Simulation summary

AuGaSe$_{2}$ in P$\bar{4}$m2, #115
functional: DFT (PBEsol)
formation energy from the elements: -0.3 eV/atom

CsLiCdO$_{2}$ in C2/m, #12
functional: r2SCAN meta-GGA
remark: without LO-TO splitting
ω$_{max}$(Γ): 498 cm-1

Ti$_{2}$TaSn in P4/mmm, #123
functional: optB86b-vdW
formation energy from the elements: -0.3 eV/atom

Ta$_{3}$TiV$_{2}$Cu$_{2}$ in Pmm2, #25
functional: DFT (PBEsol)
density of states within about 0.4 eV of the Fermi energy: 1.144 states/eV per atom
spin polarization P close to the Fermi level: 4.47 %
ω$_{max}$(Γ) of the simulation cell: 340.6 cm-1
max. atomic spin moment m$_{s}$: 0.283 μ_B
mixing energy relative to Ti$_{2}$VCu and Ta$_{2}$VCu in the P42/mmc structure: -13.63 meV atom⁻¹

ZnLaSn in I4/mmm, #139
functional: HSE06 hybrid DFT
remark: doubtful: the average over energy may be far from the value at the Fermi level itself, and can even change the other way
density of states within about 0.2 eV of the Fermi energy: 0.341 states/eV per atom

CsYSSe in R3m, #160, lattice fixed to that of CsScSSe
functional: DD-RSH-CAM
computed E$_{gap}$: 2.9 eV

Ga2AlNAs2 in I-4m2, at 10 GPa
functional: HSE06 hybrid DFT
mean atomic volume: 17 Å^3/atom

ilmenite nickel titanate
functional: mBJ
remark: not the ground state
max. atomic spin moment m$_{s}$: 1.788 μ_B
experiment: ordered moment = 2.25 μB (powder, for Ni, neutron diffraction)